Calculated properties

Within MACE-MPA-0 (machine-learned potential), La1 Lu1 O8 V2 (space group I-4m2) (-0.8% (100) biaxial strain) is found to have a mean atomic volume of 14.2 Å^3/atom.

Nb6Cr2Sn (space group Imm2) (+3% biaxial strain in the (001) plane) was studied in rMS-RPBEl, where its mean atomic volume equals 17.3 Å^3/atom.

Within PET-MAD-S 1.6+D3(BJ) (machine-learned potential), Cd1 Hg2 Mg1 Se4 (space group R3m) is found to have a mean atomic volume of 28.2 Å^3/atom.

Al1 Ir1 Li1 Ta1 (space group F-43m) was studied in r2SCAN, where its mean atomic volume equals 14.4 Å^3/atom.

Hf1 Pd5 (space group Cmmm) was studied in PET-OMat-S (machine-learned potential), where its mean atomic volume equals 15.9 Å^3/atom.

cubic BaFeO3 ([111] axis strained uniaxially by -1.2%) was studied in PBEsol, where its mean atomic volume equals 11.8 Å^3/atom. When unstrained BaFeO3 (R3m) is measured, the volume is 13.08 Å³/atom (293 K, diffraction).

Within SevenNet-0 (machine-learned potential), Al2 La1 O6 Ti1 (space group P4/mmm) is found to have a mean atomic volume of 10.2 Å^3/atom.

Within r2SCAN+SOC, molybdenum diphosphide (MoP2) (space group C2/m) is found to have a mean atomic volume of 14.6 Å^3/atom.

Hf1 P4 Zr3 (space group P-3m1) (P-3m1 ordering, 20% unlike pairs) was studied in PET-OMAD-S (machine-learned potential), where its mean atomic volume equals 18.0 Å^3/atom.

Within r2SCAN, Ru2 Ta1 Ti1 (space group Pmma) (+1% (010) biaxial strain) is found to have a mean atomic volume of 15.6 Å^3/atom.

Within MACE-MPA-0 (machine-learned potential), Pd3 Si5 Zr1 (space group Imm2) is found to have a mean atomic volume of 17.3 Å^3/atom.

Mo2 Re1 S8 V1 (space group Imm2) (+1.2% (010) biaxial strain) was studied in PET-OMat-S+D3(BJ) (machine-learned potential), where its mean atomic volume equals 17.5 Å^3/atom.

Nb2Mo5 (space group R-3m) was studied in PBEsol, where its mean atomic volume equals 15.9 Å^3/atom.

Ga4 In3 N7 (space group R3m) was studied in PBEsol, where its mean atomic volume equals 10.7 Å^3/atom.

Within PET-OMAD-S (machine-learned potential), Cs6 F2 O8 S1 Te1 (space group F-43m) (+3% (111) biaxial strain) is found to have a mean atomic volume of 25.3 Å^3/atom.

Br4 I1 In5 (space group C2/m) was studied in r2SCAN, where its mean atomic volume equals 37.3 Å^3/atom.